First-principles data

crystal; space group; system; experiment; method; remark; result
BaCa₂I₆; P3̄1m; -; -; DFT-r2SCAN; -; "density 3.905 g cm⁻³; mean NN distance 3.175 Å; lattice parameter a 8.015 Å; unit cell dimension c 7.481 Å; I–neighbour distance averaged over the 3 closest atoms 3.249 Å"
CuInSTe; I2₁2₁2₁; -; -; PET-MAD-S 1.6 (machine-learned potential); -; "VRH shear modulus G 20.74 GPa; Hill Young's modulus E_H 55.53 GPa; Poisson's ratio (Voigt–Reuss–Hill average) 0.339; polycrystalline longitudinal sound velocity 3.927 km s⁻¹; aggregate shear-wave velocity V_S 1.939 km s⁻¹; Debye temperature from elastic constants 220.3 K"
MnIr₂; Cmmm; under uniaxial strain of +3.6% in the [010] direction, other dimensions fixed; -; DFT-PBEsol; without LO-TO splitting; highest optical phonon frequency at Γ 246 cm^-1
AgCo₂Al₃; P4/mmm; -; -; PBEsol+SOC; -; computed band-gap energy 0.00 eV
Pb₂MgSnS₄; P2/m; -; -; PET-OMAD-S (machine-learned potential); -; volume per atom 23.1 Å^3/atom
Cs2RbNbSe3Te; Cm; -; -; DFT-PBEsol; -; static relative permittivity 8.6
zircon-type ZrSiO₄; -; +4.5% biaxial strain in (110), no Poisson relaxation; -; DFT-r2SCAN; -; "mean NN distance 1.751 Å; smallest first-neighbour distance of oxygen 1.661 Å; d_max from O to its first coordination shell 1.661 Å"
Sr₂CuInO₃S; P4/nmm; under biaxial strain of +0.8% in the (001) plane; unstrained Sr2CuInO3S (P4/nmm): band gap = 2.29 eV (powder, diffuse reflectance); DFT-HSE06; -; "computed minimum vertical band gap 1.972 eV; strain energy 1.202 meV/atom; half-trace of the in-plane stress tensor (compression negative) 1.460 GPa"
VCu₂Pd; I4/mmm; -; -; SevenNet-0 (machine-learned potential); -; "aggregate shear-wave velocity V_S 1.993 km s⁻¹; Debye temperature from elastic constants 285.1 K"
AlGa₂P₂Sb; Cm; under biaxial strain of -2% in the (100) plane; -; TPSSh; -; computed band-gap energy 1.08 eV
TiMoRu₃Co₃; P4mm; -; -; HSEsol+SOC; -; computed band-gap energy 0.00 eV
RuAl₅; Pmmm; -; -; optPBE-vdW; -; density of states within about 0.2 eV of the Fermi energy 0.410 states/eV per atom
La₃AlO; Pm3̄m; -; -; PET-OMAD-S (machine-learned potential); -; "Poisson's ratio (Voigt–Reuss–Hill average) 0.330; polycrystalline longitudinal sound velocity 3.947 km s⁻¹; aggregate shear-wave velocity V_S 1.991 km s⁻¹; Debye temperature from elastic constants 227.0 K"
Sc₃Pb; Pm3̄m; -; -; DFT-PBEsol; -; "density of states within about 0.2 eV of the Fermi energy 2.164 states/eV per atom; mean Fermi velocity ⟨v_F⟩ 1.711 10⁵ m/s; VRH shear modulus G 27.39 GPa; Hill Young's modulus E_H 72.04 GPa; elastic stiffness constant C11 90.66 GPa; elastic stiffness constant C12 51.93 GPa"
K₃LaBr₆; C2/m; -; -; RS-DDH; -; computed minimum vertical band gap 7.182 eV
ordered Cd₀.₄Zn₀.₆S₀.₄Se₀.₆; R3m; under biaxial strain of +2% in the (112̄0) plane; -; DFT-r2SCAN; -; "strain energy 6.480 meV/atom; half-trace of the in-plane stress tensor (compression negative) 2.166 GPa"
ordered Ga₀.₆Al₀.₄P₀.₆Sb₀.₄; Imm2; under biaxial strain of -1% in the (001) plane; -; DFT-PBEsol; -; lowest ω_opt(Γ) (< 0 if imaginary) 43.64 cm^-1
Zr₄PdHg; P4/mmm; -; -; BEEF-vdW; -; "elastic stiffness constant C33 113.4 GPa; elastic stiffness constant C44 66.94 GPa; Poisson's ratio (Voigt–Reuss–Hill average) 0.348; polycrystalline longitudinal sound velocity 4.267 km s⁻¹; aggregate shear-wave velocity V_S 2.059 km s⁻¹; Debye temperature from elastic constants 247.2 K"
MgNiTh₂N₄; Pmm2; under +3% shear between [001] and [100]; -; DFT-r2SCAN; -; lowest ω_opt(Γ) (< 0 if imaginary) 57.82 cm^-1
Zr₃CN₂; Cm; -; -; SOGGA11; -; heat of formation -1.10 eV atom⁻¹
Li₅PTe; P4/mmm; -; -; DFT-r2SCAN; -; heat of formation -0.88 eV atom⁻¹
SnBi₄Se₇; P3̄m1; -; -; rVV10; -; B_0 40 GPa
ordered W₁.₅Mo₁.₅Rh; P4̄m2; -; -; SOGGA; doubtful; density of states within about 0.2 eV of the Fermi energy 1.051 states/eV per atom
tellurium; R3̄; -; Te (P3221): band gap = 0.33 eV (single crystal, 10 K, absorption edge fitted with exciton theory); DFT-HSE06; -; computed minimum vertical band gap 1.268 eV